We ran vdW-DF2 on trigonal Ga3InP2As2 in P3m1 (remark: without LO-TO splitting) and found that its top zone-centre optical mode is 320 cm⁻¹.
We ran AM05 on AlB2-type MgB2 and found that its E_form is -0.1 eV/atom. As measured, MgB2 (P6/mmm) has a formation enthalpy of -51.5 kJ/mol (calorimetry).
When SbAlO3 in Pm-3m is calculated with GW (G₀W₀@HSE06), the calculated direct band gap is 1.897 eV.
We ran PBEsol on rhombohedral ZnSe in R3m (under biaxial strain of +1% in the (0001) plane) and found that its calculated E_gap is 1.2 eV. In the lab, unstrained ZnSe (cubic (Td)) shows a band gap of 2.82 eV (single crystal, direct).
We ran r²SCAN on ScNi4Pb in Cmmm and found that its E_form is -0.1 eV/atom.
We ran r²SCAN on orthorhombic AgAu3 in Cmmm and found that its λ is 0.205 and its 300 K electron mean free path is 30.38 nm.
We ran r²SCAN on rhombohedral InGdO3 in R-3c and found that its maximum site-projected spin moment is 6.909 Bohr magnetons.
When orthorhombic SnCSi in Imm2 (under biaxial strain of +1.2% in the (001) plane) is calculated with r2SCAN+SOC, the density of electronic states g(E) within roughly 0.2 eV on either side of the Fermi level is 0.156 states/eV per atom, the elastic strain energy is 2.743 meV atom⁻¹ and the mean in-plane stress σ∥ (positive = tensile) is 2.079 GPa.
We ran HSE06 on rhombohedral InVO2 in R-3m and found that its maximum site-projected spin moment is 1.670 Bohr magnetons.
We ran HSE06 on monoclinic ZnPbSe2 in Cm (keeping the CdZnSe2 lattice) (remark: without LO-TO splitting) and found that its top zone-centre optical mode is 259 cm⁻¹.
When orthorhombic ZrHfB4 in Pmmm (1/1 SL) is calculated with HSE12s+SOC, the density of electronic states g(E) within roughly 0.4 eV on either side of the Fermi level is 0.085 states/eV per atom.
We ran r²SCAN on monoclinic PbNb5 in P2/m and found that its lattice constant a is 4.678 angstrom, its unit-cell parameter b is 3.497 angstrom, its unit-cell parameter c is 7.306 angstrom, its density ρ is 9.854 g/cm3, its average nearest-neighbor distance ⟨dNN⟩ is 2.846 angstrom and its mean Pb–neighbor distance (14 nearest neighbors) is 3.121 angstrom.